Calculated properties

Task: estimate the HSE06 result for Se substituting for Cl (next to 1 Co) in Cs3CoCl5 (I4/mcm) (1 in 20).
Answer: calculated widest band gap in the vicinity of the Fermi level 2.037 eV, calculated occupied-unoccupied gap 1.773 eV, net spin magnetic moment per cell 13 μB and maximum spin magnetic moment on a single atom 2.665 μB

Task: estimate the rVV10 result for Bi3Sb9Se10Cl2Te6 (P1) (close pair).
Answer: calculated widest band gap in the vicinity of the Fermi level 0.296 eV and calculated occupied-unoccupied gap 0.000 eV

Experiment gives undoped MgSiO3 (enstatite, Pbca) a band gap of 8.8 eV (300 K, normal-incidence specular reflectance).
Task: estimate the HSE06 result for a Mo_{Mg} center in bridgmanite (MgSiO3) (Pnma, No. 62) (1 of 8 replaced).
Answer: calculated widest band gap in the vicinity of the Fermi level 3.650 eV, calculated occupied-unoccupied gap 3.650 eV, net spin magnetic moment per cell 2 μB and maximum spin magnetic moment on a single atom 1.311 μB

As measured, TiZn2O4 (cubic inverse spinel, Fd-3m) has an optical gap of 3.44 eV (direct Tauc plot, phase assigned within multiphase powder, diffuse reflectance Tauc plot).
Q: What does mBJ give for TiZn2O4 (P4_322, No. 95)?
A: The calculated widest band gap in the vicinity of the Fermi level is 3.410 eV and the calculated occupied-unoccupied gap is 3.410 eV.

Q: What does HISS give for a neutral H_{i} center in Be2RbF5 (C2, No. 5) (calculated in a cell of 32 atoms)?
A: The calculated widest band gap in the vicinity of the Fermi level is 7.109 eV, the calculated occupied-unoccupied gap is 7.109 eV, the net spin magnetic moment per cell is 1 μB and the maximum spin magnetic moment on a single atom is 0.829 μB.

Task: estimate the PBEsol result for Bi substituting for Mg in MgY2Te4 (I41/amd) (1 in 4).
Answer: calculated widest band gap in the vicinity of the Fermi level 0.679 eV and calculated occupied-unoccupied gap 0.000 eV

When undoped SnCaO3 (R-3) is measured, the band gap is 4.4 eV (powder, optical absorption).
Task: estimate the r2SCAN result for a Hf_{Ca} center in ilmenite-type SnCaO3 (1 of 6 replaced).
Answer: calculated widest band gap in the vicinity of the Fermi level 1.336 eV and calculated occupied-unoccupied gap 0.771 eV

Task: estimate the r2SCAN result for a B_{Al} center (site 3 of 3) in Al3GaIn4P8 (Pm, No. 6) (1 of 6 replaced).
Answer: calculated widest band gap in the vicinity of the Fermi level 0.936 eV and calculated occupied-unoccupied gap 0.936 eV

When AlGa2N3 (alloy, P63mc) is measured, the band gap is 4.09 eV (film, photoluminescence peak).
Task: estimate the r2SCAN result for an As_{N} center (site 1 of 3) in AlGa2N3 (P-4m2, No. 115) (1 of 24 replaced).
Answer: calculated widest band gap in the vicinity of the Fermi level 1.444 eV and calculated occupied-unoccupied gap 1.444 eV

Task: estimate the HISS result for AgSe2O5 (P-1).
Answer: calculated widest band gap in the vicinity of the Fermi level 2.745 eV and calculated occupied-unoccupied gap 0.000 eV

As measured, ZrO2 (P42/nmc) has a band gap of 5.8 eV (tetragonal).
Task: estimate the PBEsol result for t-ZrO2.
Answer: calculated widest band gap in the vicinity of the Fermi level 3.992 eV and calculated occupied-unoccupied gap 3.992 eV

Q: What does HSE06 give for B substituting for Si (site 1 of 2) in alpha-SrSiO3 (C2/c) (1 in 6)?
A: The calculated widest band gap in the vicinity of the Fermi level is 3.806 eV, the calculated occupied-unoccupied gap is 2.554 eV, the net spin magnetic moment per cell is 1 μB and the maximum spin magnetic moment on a single atom is 0.375 μB.

Task: estimate the MS1 result for a Ge_{As} center (site 1 of 2) in AgBa8As5 (I-4, No. 82) (10% Ge-doped).
Answer: calculated widest band gap in the vicinity of the Fermi level 0.499 eV and calculated occupied-unoccupied gap 0.000 eV

Task: estimate the HSE06 result for a Sn_{Nb} center in NbScMg2O6 (R3, No. 146) (1 of 4 replaced) (remark: doubtful: the run may have ended in a false, metastable or unconverged electronic or spin state).
Answer: calculated widest band gap in the vicinity of the Fermi level 5.213 eV, calculated occupied-unoccupied gap 0.000 eV and maximum spin magnetic moment on a single atom 0.132 μB

Task: estimate the HSEsol result for MgCd3Te4 (I-42m).
Answer: calculated widest band gap in the vicinity of the Fermi level 1.851 eV and calculated occupied-unoccupied gap 1.851 eV

Task: estimate the B3LYP result for HgSnAs2 (I-42d) (remark: doubtful: the k-mesh, or the interpolation on it, may be too coarse).
Answer: calculated widest band gap in the vicinity of the Fermi level 0.315 eV and calculated occupied-unoccupied gap 0.315 eV